Calculated properties

Cd2Ni3Co3N2 (#47), +4.5% strain applied along the [100] axis by PBEsol => cell parameter a 3.899 Å, b 3.748 Å, unit cell dimension c 7.601 Å, D_calc 9.056 g/cm³, mean NN distance 2.052 Å, minimum first-shell distance around N 1.874 Å
ordered Zr0.5Ti0.5N (#65), (010)-plane biaxial strain: -0.5% by r²SCAN => calculated E_gap 0.00 eV
ordered In0.5Al0.5N (#166) by r²SCAN => volume 10.4 Å³ per atom
ordered Sc0.6Ga0.4N (#166) by SCAN => mh* (harmonic average over directions) 0.653 m0
GaAlSe3 (R32) by LDA (remark: doubtful: so small a gap may close between the k-points) => calculated E_gap 0.06 eV
BAs (#194), (0001)-plane biaxial strain: +3% by rev-vdW-DF2 => calculated E_gap 0.00 eV; vs expt.: unstrained BAs (zincblende, F-43m): band gap = 1.82 eV
3C-Ag by PBE => volume 17.8 Å³ per atom; vs expt.: volume = 17.06 Å³/atom (diffraction)
NiCo (#166) by PET-OMat-S (machine-learned potential) => energy relative to the P4/nmm phase 4.07 meV atom⁻¹
TaO2F (P4/mmm), -3.6% uniaxial strain along [001] by PBE (remark: without LO-TO splitting) => highest optical phonon frequency at Γ 603 cm^-1
SnSi2C3 (Imm2) by PBEsol => K0 190 GPa
PbCd3S2Se2 (#6) by PBE => volume 30.3 Å³ per atom
Al4PtCoNi2 (#123) by r2SCAN+rVV10 (remark: doubtful: it includes the strain energy of another functional's geometry) => formation energy from the elements -0.72 eV atom⁻¹
cubic diamond (C) by CHGNet 0.3.0 (machine-learned potential) => Hill-averaged shear modulus GH 245.7 GPa, VRH-averaged elastic modulus E 586.2 GPa, elastic modulus C11 554.9 GPa, elastic modulus C12 199.8 GPa, elastic modulus C44 305.4 GPa, ν (Hill average) 0.193; vs expt.: shear modulus = 534.3 GPa (diamond, Brillouin scattering), Young's modulus = 1100 GPa (diamond), C11 = 1076 GPa (diamond, 300 K), C12 = 125 GPa (diamond, 300 K), C44 = 576 GPa (cubic, single crystal), Poisson's ratio = 0.07 (diamond, CVD)
GeSb2Se4, atomically thin sheet, uniaxially strained in-plane by -2%, normal to a shortest lattice vector by LDA (remark: doubtful) => E_vac − E_VBM 4.82 eV
In2PI (#156), (0001)-plane biaxial strain: +0.8% by LDA => electronic density of states near the Fermi level (within about 0.4 eV) 0.220 states/eV per atom
ordered WS0.5Se1.5 (#31) by GFN1-xTB (tight binding) => mh* (harmonic average over directions) 0.734 m0